{"compound": "Ag5Al", "space_group": "P4/mmm, tetragonal", "system": "ε = +1.5% along [100], all other strain components zero", "method": "PET-OMAD-S (machine-learned potential)", "remark": "without LO-TO splitting", "highest Γ-point phonon frequency [cm⁻¹]": 219}
{"compound": "SrCoS2O8", "space_group": "C2/m, monoclinic", "method": "HISS", "remark": "without LO-TO splitting", "highest Γ-point phonon frequency [cm⁻¹]": 1304}
{"compound": "ordered Rb0.5K1.5ZnAsH", "space_group": "Pm, monoclinic", "system": "-2.4% uniaxial strain parallel to [001]", "method": "DFT-r2SCAN", "remark": "without LO-TO splitting", "highest Γ-point phonon frequency [cm⁻¹]": 1299}
{"compound": "TiAl3-type VPd3", "method": "DFT-r2SCAN", "remark": "without LO-TO splitting", "highest Γ-point phonon frequency [cm⁻¹]": 213}
{"compound": "RuAu3", "space_group": "P-6m2, hexagonal", "method": "DFT-PBEsol", "remark": "without LO-TO splitting", "highest Γ-point phonon frequency [cm⁻¹]": 195}
{"compound": "Na2SnTeO6", "space_group": "R3, rhombohedral", "system": "ε = +2% along [0001], all other strain components zero", "method": "DFT-r2SCAN", "remark": "without LO-TO splitting", "highest Γ-point phonon frequency [cm⁻¹]": 672}
{"compound": "TlHfS2Cl", "space_group": "P21/m, monoclinic", "system": "+1.5% uniaxial strain parallel to [010]", "method": "DFT-PBEsol", "remark": "without LO-TO splitting", "highest Γ-point phonon frequency [cm⁻¹]": 325}
{"compound": "NaRa2O6Br", "space_group": "Fm-3m, cubic", "system": "ε_biax = -1.5% in the (001) plane", "method": "optB88-vdW", "remark": "without LO-TO splitting", "highest Γ-point phonon frequency [cm⁻¹]": 587}
{"compound": "Ba2Ag2In", "space_group": "Immm", "method": "DFT-PBEsol", "remark": "without LO-TO splitting", "highest Γ-point phonon frequency [cm⁻¹]": 120}
{"compound": "aluminium chloride", "space_group": "R-3, rhombohedral", "method": "DFT (LDA)", "remark": "without LO-TO splitting", "highest Γ-point phonon frequency [cm⁻¹]": 458}
{"compound": "TaPt2Ag", "space_group": "P4/mmm, tetragonal", "method": "DFT-PBEsol", "remark": "without LO-TO splitting", "highest Γ-point phonon frequency [cm⁻¹]": 190}
{"compound": "In2B6N5P3", "space_group": "P3m1, trigonal", "method": "PET-OMat-S (machine-learned potential)", "remark": "without LO-TO splitting", "highest Γ-point phonon frequency [cm⁻¹]": 1053}
{"compound": "Sc2GeSe", "space_group": "R-3m, rhombohedral", "method": "SevenNet-l3i5 (machine-learned potential)", "remark": "without LO-TO splitting", "highest Γ-point phonon frequency [cm⁻¹]": 183}
{"compound": "palladium monogermanide", "space_group": "P213, cubic", "method": "DFT-HSE06", "remark": "without LO-TO splitting", "highest Γ-point phonon frequency [cm⁻¹]": 172}
{"compound": "Zr2TaNbGe2", "space_group": "Immm", "system": "+3% biaxial strain in the (001) plane, other dimensions held", "method": "PET-OMat-S (machine-learned potential)", "remark": "without LO-TO splitting", "highest Γ-point phonon frequency [cm⁻¹]": 229}
{"compound": "antimony sulfobromide", "space_group": "C2/m, monoclinic", "method": "r2SCAN+D3(BJ)", "remark": "without LO-TO splitting", "highest Γ-point phonon frequency [cm⁻¹]": 323}
{"compound": "NbRuIrCu", "space_group": "Pmmm, orthorhombic", "method": "MACE-MPA-0 (machine-learned potential)", "remark": "without LO-TO splitting", "highest Γ-point phonon frequency [cm⁻¹]": 231}
{"compound": "Be2C3", "space_group": "Pnnm, orthorhombic", "system": "+3.6% uniaxial strain parallel to [010]", "method": "DFT (LDA)", "remark": "without LO-TO splitting", "highest Γ-point phonon frequency [cm⁻¹]": 1870}
{"compound": "bismuth oxytelluride", "space_group": "I4/mmm, tetragonal", "system": "+2% uniaxial strain parallel to [001]", "method": "DFT-PBEsol", "remark": "without LO-TO splitting", "highest Γ-point phonon frequency [cm⁻¹]": 397}
{"compound": "Ba3Hf2ZrO9", "space_group": "P-3m1, trigonal", "method": "DFT-PBEsol", "remark": "without LO-TO splitting", "highest Γ-point phonon frequency [cm⁻¹]": 789}
{"compound": "SnSb2Te4", "space_group": "R-3m", "system": "+2.4% biaxial strain in the (0001) plane, other dimensions held", "method": "BEEF-vdW", "remark": "without LO-TO splitting", "highest Γ-point phonon frequency [cm⁻¹]": 147, "experiment": "unstrained SnSb2Te4 (R-3m): highest zone-centre phonon 160.9 cm⁻¹ (Raman scattering)"}
{"compound": "NaTlO", "space_group": "R-3m, rhombohedral", "method": "rev-vdW-DF2", "remark": "without LO-TO splitting", "highest Γ-point phonon frequency [cm⁻¹]": 364}
{"compound": "Ta2CoAl3", "space_group": "R-3m, rhombohedral", "system": "ε = +1% along [11-20], all other strain components zero", "method": "DFT-PBEsol", "remark": "without LO-TO splitting", "highest Γ-point phonon frequency [cm⁻¹]": 542}
{"compound": "thallium hexafluoroarsenate", "space_group": "R-3m, rhombohedral", "system": "using the TlSbF6 cell parameters", "method": "DFT-r2SCAN", "remark": "without LO-TO splitting", "highest Γ-point phonon frequency [cm⁻¹]": 662}
{"compound": "Ba6SSe3Te2", "space_group": "C2/m, monoclinic", "method": "DFT-PBEsol", "remark": "without LO-TO splitting", "highest Γ-point phonon frequency [cm⁻¹]": 162}
{"compound": "Zr3MnO", "space_group": "Pm-3m, cubic", "system": "ε = -3% along [110], all other strain components zero", "method": "DFT-HSE06", "remark": "without LO-TO splitting", "highest Γ-point phonon frequency [cm⁻¹]": 559}
{"compound": "Zr2SSeTe2", "space_group": "Imm2", "method": "MACE-MPA-0 (machine-learned potential)", "remark": "without LO-TO splitting", "highest Γ-point phonon frequency [cm⁻¹]": 240}
{"compound": "BaGeAs2O8", "space_group": "C2/m, monoclinic", "system": "ε_biax = -3% in the (001) plane", "method": "DFT-PBEsol", "remark": "without LO-TO splitting", "highest Γ-point phonon frequency [cm⁻¹]": 914}
{"compound": "NiZnTe", "space_group": "P4/nmm, tetragonal", "method": "DFT-PBEsol", "remark": "without LO-TO splitting", "highest Γ-point phonon frequency [cm⁻¹]": 187}
{"compound": "Cu3Au-type TaIr3", "method": "PET-MAD-S 1.6 (machine-learned potential)", "remark": "without LO-TO splitting", "highest Γ-point phonon frequency [cm⁻¹]": 169}
{"compound": "YNbO4", "space_group": "P2/c", "system": "-1.2% uniaxial strain along [100]", "method": "CHGNet 0.3.0 (machine-learned potential)", "remark": "without LO-TO splitting", "highest Γ-point phonon frequency [cm⁻¹]": 735, "experiment": "unstrained YNbO4 (M fergusonite (monoclinic), C2/c): highest zone-centre phonon 815 cm⁻¹ (powder, Raman-active modes only, Raman spectroscopy)"}
{"compound": "Ba2LaTaO6", "space_group": "C2/m", "system": "at 2.5 GPa", "method": "DFT-PBEsol", "remark": "without LO-TO splitting", "highest Γ-point phonon frequency [cm⁻¹]": 786}